In experiments on unstrained Fe0.5Ni0.5 (alloy, Fm-3m), the saturation moment per atom is 1.56 μB (single crystal, 300 K, disordered, volume magnetization). We ran PBEsol on L10 FeNi in P4/mmm (ε_biax = +2% in the (001) plane, all other strains zero) and found that its net magnetic moment is 1.62 μB/atom.
When Pb2ZrTiO6 in R3m is calculated with SevenNet-l3i5 (machine-learned potential), the volume is 14.0 Å³/atom.
When Ga4P3Sb in Amm2 is calculated with PBEsol, the lowest optical phonon at the zone centre (negative if imaginary) is 46.35 cm⁻¹.
We ran PW91 on Ba2ZnBi2 in Ibam (under biaxial strain of +1.5% in the (010) plane) (remark: doubtful: the gap is so narrow that the bands may be crossed or inverted) and found that its computed smallest direct gap is 0.333 eV.
We ran LAK on SnGe3S2Se2 in Imm2 (remark: doubtful: it includes the strain energy of another functional's geometry) and found that its formation energy is -0.14 eV/atom.
Experimentally, ScN (Fm-3m) has a bulk modulus of 221 GPa (powder, synchrotron XRD in a diamond anvil cell to 53.9 GPa). When rock salt ScN (in the HfN lattice) is calculated with MACE-MPA-0 (machine-learned potential), the bulk modulus is 181 GPa.
We ran LDA on SnSSe in Cc and found that its mean electron effective mass is 0.25 m_e.
When GaAlP2 in R3m (under biaxial strain of -3% in the (0001) plane) is calculated with r2SCAN+D3(BJ), the volume is 19.4 Å³/atom.
When M-type LuTaO4 is calculated with PBE, the shortest distance from Ta to another atom is 1.879 Å.
When C in Ia-3 (ε_biax = +2.4% in the (110) plane, all other strains zero) is calculated with Tersoff (force field), the energy relative to the unstrained cell is 19.35 meV/atom and the mean in-plane stress, positive in tension is 22.56 GPa.
We ran PET-OMat-S (machine-learned potential) on Sc2Hf5ZrN2 in Amm2 (under biaxial strain of -0.75% in the (100) plane) and found that its energy relative to the unstrained cell is 1.393 meV/atom and its mean in-plane stress, positive in tension is -1.642 GPa.
We ran PBE on a two-dimensional (2D) nanosheet of Bi2ScIn3Sb2Te12 (-1.5% in-plane biaxial strain) (remark: doubtful) and found that its electron affinity is 4.97 eV.